Simulation summary

Crystal  Space group  Case  Functional  Remark  Result  experiment
Cd6LaSc  P4/mmm  +1.6% biaxial strain in the (001) plane  DFT (r2SCAN)  -  (001) out-of-plane strain -2.247 %  -
PdPtSi2  P4mm  +0.5% uniaxial strain along [100]  PET-OMat-S (machine-learned potential)  -  V/N 14.7 Å^3/atom  -
BiSnCu  P-43m, no. 215  -  PET-OMat-S (machine-learned potential)  -  Voigt–Reuss–Hill shear modulus 9.29 GPa; VRH-averaged elastic modulus E 26.40 GPa; elastic modulus C11 88.67 GPa; elastic modulus C12 38.12 GPa; elastic modulus C44 4.03 GPa; Poisson's ratio νH in the Hill approximation 0.420  -
18R-ZnS  -  -  DFT (LDA)  -  V/N 19.0 Å^3/atom  ZnS (10-layer polytype, P63mc): volume = 19.76 Å³/atom (diffraction)
Tl4Se5Te  I4/m  at 0.5 GPa  DFT (r2SCAN)  -  lattice constant a 9.688 Å; c-axis lattice parameter 5.921 Å; mass density 8.009 g/cc; average nearest-neighbor distance ⟨dNN⟩ 2.909 Å; shortest center-to-vertex distance in the Tl coordination polyhedron 2.971 Å; d_max from Tl to its first coordination shell 3.197 Å  -
CsBrCl2  P63/mmc, no. 194  -  GLLB-SC  doubtful  reciprocal of the direction-averaged inverse hole effective mass 2.858 m0  -
NbTaSc2O8  Pnc2, no. 30  8 GPa  DFT (r2SCAN)  -  V/N 11.2 Å^3/atom  -
Ta2Nb2SiC2  R3m  -1.2% biaxial strain in the (0001) plane  PET-OMat-S (machine-learned potential)  -  V/N 14.0 Å^3/atom  -
Al2Au3PdZr2  P3m1, no. 156  -  PBEsol+DMFT  -  largest long-lived d-shell local moment in the paramagnetic state 0.021 Bohr magnetons; max. d-shell μ_inst 0.753 Bohr magnetons; quasiparticle mass enhancement 1/Z 1.003  -
AlTiO3  Pnma, no. 62  (001) in-plane biaxial strain of +4.5%, no out-of-plane cell relaxation  DFT (r2SCAN)  -  strong-absorption onset (α = 10 μm⁻¹) 0.887 eV; R(589 nm) 12.10 %; RI at 589 nm 2.060; extinction coefficient at 589 nm 0.102; RI at 193 nm 2.701; extinction coefficient at 193 nm 1.172  -
CuZr2Hf  P4/mmm, no. 123  -  DFT (r2SCAN)  -  calculated VBM–CBM gap 0.00 eV  -
PtRhNiAl3  P4mm  -2.4% uniaxial strain along [110]  hybrid DFT (HSE06)  -  V/N 13.0 Å^3/atom  -
chalcopyrite AgInSe2  I-42d  +1.6% uniaxial strain along [001]  GW (G₀W₀@HSE06)  -  strong-absorption onset (α = 10 μm⁻¹) 2.270 eV; R(589 nm) 24.15 %; RI at 589 nm 2.873; extinction coefficient at 589 nm 0.386; RI at 193 nm 2.277; extinction coefficient at 193 nm 1.471  unstrained AgInSe2 (chalcopyrite, I-42d): refractive index = 2.62 (at 10600 nm)
Ni2Nb3Si3Ge  Cm, no. 8  -  r2SCAN+rVV10  -  average DOS within approximately ±0.2 eV of the Fermi level 0.478 states/eV per atom  -
PtZrSe3Te  Cm, no. 8  -  DFT (LDA)  -  calculated VBM–CBM gap 0.00 eV  -
AlW3Nb3Ti  R3, no. 146  +1.5% [11-20] uniaxial strain, lateral dimensions fixed  r2SCAN+D3(BJ)  -  average DOS within approximately ±0.2 eV of the Fermi level 0.559 states/eV per atom  -
CdSe  P63/mmc  started as NiAs type  r2SCAN+D3(BJ)  -  incompressibility 73 GPa  CdSe (P63mc): bulk modulus = 53 GPa
HfCrF6  I4/mmm, no. 139  9 GPa  SevenNet-0 (machine-learned potential)  doubtful  V/N 16.0 Å^3/atom  -
GePS  C2/m, no. 12  -  DFT (r2SCAN)  doubtful: it includes the strain energy of another functional's geometry  ΔHf 0.07 eV per atom  -
Hg3MgSTe3  Pmm2, no. 25  -  PET-OMAD-S (machine-learned potential)  -  V/N 31.3 Å^3/atom  -
Hf3CdC2  P63/mmc  -  PET-MAD-S 1.6 (machine-learned potential)  -  incompressibility 141 GPa  -
ZrInAl2  P4/mmm  -  r2SCAN+rVV10  doubtful  mean carrier speed at the Fermi energy 6.511 10⁵ m/s  -
Fe4Co6Pd5Pt  P-1  -  hybrid DFT (HSE06)  doubtful: the cells may differ in a second way, such as a distortion that only some of them made, so their differences needn't come from the stated change  average DOS within approximately ±0.4 eV of the Fermi level 0.350 states/eV per atom; spin polarization ratio near the Fermi energy -35.07 %; largest local spin magnetic moment μ_spin 3.279 Bohr magnetons  -
GeSSe  Ima2, no. 46  -  rVV10  -  ΔHf -0.26 eV per atom  -